ZnIn2S4 (ZIS) (R3m, rhombohedral)
functional: r²SCAN+rVV10
volume: 22.7 Å³ per atom
lab value: volume 22.90 Å³/atom (diffraction)

Mn5Cu2LiTe8 (P-4m2, tetragonal)
functional: r²SCAN
volume: 29.4 Å³ per atom

ReW2BaN6 (Amm2, orthorhombic)
functional: r²SCAN
volume: 14.7 Å³ per atom

ZrPb2O6 (Cmmm, orthorhombic)
functional: HSE
volume: 13.5 Å³ per atom

ReRb3O5 (P-3, trigonal)
functional: r²SCAN
volume: 23.0 Å³ per atom

Ag2In2TeS3 (C2)
functional: r²SCAN+rVV10
volume: 26.2 Å³ per atom

Hg3Zr (Pm-3m, cubic)
functional: r²SCAN
volume: 21.4 Å³ per atom
lab value: volume 20.79 Å³/atom (diffraction)

ScMgTe2 (Pmma, orthorhombic)
functional: r²SCAN
volume: 26.2 Å³ per atom

Sc2Zn4AgNaO8 (P63/mmc, hexagonal)
functional: r²SCAN
volume: 12.3 Å³ per atom

Ta2MgS4 (Pnnm, orthorhombic)
functional: HSE
volume: 17.8 Å³ per atom

BeGa2GeN4 (Pc)
functional: r²SCAN+rVV10
volume: 10.2 Å³ per atom

TaFeCa2O6 (R3, rhombohedral)
functional: r²SCAN+U+rVV10
volume: 11.8 Å³ per atom

NiCr(BO3)2 (R-3)
functional: r²SCAN+U
volume: 8.6 Å³ per atom

Mo8BS16Br3 (P-3, trigonal)
functional: r²SCAN+rVV10
volume: 19.9 Å³ per atom

Sr3Ta2O8 (I41/a)
functional: r²SCAN
volume: 14.5 Å³ per atom

CaSiTeO6 (P312, trigonal)
functional: HSE
volume: 11.8 Å³ per atom

Li3CaLaAu2Te2 (P4/nmm)
functional: r²SCAN
volume: 22.9 Å³ per atom

ordered Hf1.5Zr0.5NbAl (P-6m2, hexagonal)
functional: r²SCAN
volume: 19.5 Å³ per atom

InGaAl5Sb5As2 (P1)
functional: r²SCAN
volume: 28.0 Å³ per atom

MoTiLiO4 (P4122, tetragonal)
functional: r²SCAN+U
volume: 11.3 Å³ per atom

TmZr6N8 (Fm-3m)
functional: r²SCAN
volume: 12.8 Å³ per atom

Mg4PdCu (I422)
functional: r²SCAN
volume: 18.3 Å³ per atom

MnGaAl2Sb3Se (R3m)
functional: HSE
volume: 28.6 Å³ per atom

IrRhTiHfLi2GeSi (R3m, rhombohedral)
functional: r²SCANh
volume: 14.0 Å³ per atom

stannite-type CdCu2GeTe4
functional: r²SCAN+rVV10
volume: 28.2 Å³ per atom

Ni4AgO5 (C2/m, monoclinic)
functional: r²SCAN
volume: 9.7 Å³ per atom

Ti3O (R-3c, rhombohedral)
functional: r²SCAN
volume: 13.6 Å³ per atom
lab value: Ti3O (P-31c): volume 13.72 Å³/atom (diffraction)

Re2WTi (R-3m, rhombohedral)
functional: GGA-PBEsol
volume: 14.9 Å³ per atom

CaH2 (P42/mnm)
functional: r²SCAN
volume: 15.7 Å³ per atom
lab value: CaH2 (Pnma): volume 11.98 Å³/atom (diffraction)

Ca2Ta2O6F (Fd-3m)
functional: r²SCAN+rVV10
volume: 12.4 Å³ per atom
lab value: volume 12.86 Å³/atom (diffraction)

BiAuCa2 (P21/m, monoclinic)
functional: r²SCAN
volume: 28.5 Å³ per atom

ZnAgPS4 (I-4, tetragonal)
functional: r²SCAN+rVV10
volume: 21.7 Å³ per atom
lab value: ZnAgPS4 (Pna21): volume 20.59 Å³/atom (diffraction)